Computed values

PET-MAD-S 1.6 (machine-learned potential) predicts that C1 Mo1 N1 Zr1 (space group R3m, #160) has a mean atomic volume of 11.3 A^3/atom.
v2-sregTM gives Mn3AlTe6 (space group Pm) a N(E) within ~0.2 eV of E$_F$ of 0.383 states/eV per atom, a near-E$_F$ spin polarization of 46.95 % and a highest spin magnetic moment among all atomic sites of 3.572 μB.
vdW-DF2 gives C$_{14}$H$_{26}$PdO$_6$ (space group P-1, #2) (remark: doubtful: it includes the strain energy of another functional's geometry) a formation enthalpy of -0.40 eV atom⁻¹.
GGA-PBEsol gives O8 Si3 Sn1 (space group Cmmm, #65) a mean atomic volume of 8.9 A^3/atom.
Experimentally, unstrained WCo3 (P63/mmc) has a volume of 11.69 Å³/atom (diffraction). HSEsol gives D019 WCo$_3$ (space group P6$_3$/mmc, #194) ((0001) biaxial strain, ε = -1.2%) (remark: doubtful) a mean atomic volume of 11.0 A^3/atom.
r2SCAN meta-GGA gives Ni1 Ru2 Sn1 (space group P4/mmm, #123) a mean atomic volume of 14.3 A^3/atom.
HSE06 hybrid DFT gives Hg2GeSe4 (space group I-42m) a formation enthalpy of -0.32 eV atom⁻¹.
GGA-PBEsol gives InScZnO4 (space group R3m) an orientationally averaged effective hole mass (harmonic average) of 1.922 mₑ, a Hill-averaged shear modulus G$_H$ of 53.22 GPa, a VRH-averaged elastic modulus E of 143.3 GPa, an elastic stiffness coefficient c$_{11}$ of 248.6 GPa and an elastic stiffness coefficient c$_{12}$ of 155.6 GPa.
In the lab, Al1 Co2 Ta1 (Fm-3m) shows a = 5.93 Å (298 K). GGA-PBEsol gives Al1 Co2 Ta1 (space group Fm-3m, #225) an a of 5.887 angstrom, a mass per unit volume of 10.61 g cm⁻³ and a ⟨d$_{NN}$⟩ of 2.549 angstrom.
HSE12s predicts that Al3 Co1 (space group P6$_3$/mmc, #194) (+0.75% [0001] uniaxial strain) has a N(E) within ~0.2 eV of E$_F$ of 0.144 states/eV per atom, a strain energy of 0.710 meV/atom and a uniaxial normal stress (compression negative) of 2.241 GPa.
r2SCAN meta-GGA gives C$_4$H$_8$N$_3$O$_4$P (space group P1, #1) (at 3 GPa) a computed smallest valence-to-conduction band gap at the same k-point of 3.655 eV.
HSE06+BSE predicts that C1 Se2 (space group P4$_2$/mnm, #136) (at 1 GPa) has an exciton binding energy (lowest direct state) of 1.256 eV and an excitation energy of the lowest-lying bright excitonic state of 1.695 eV.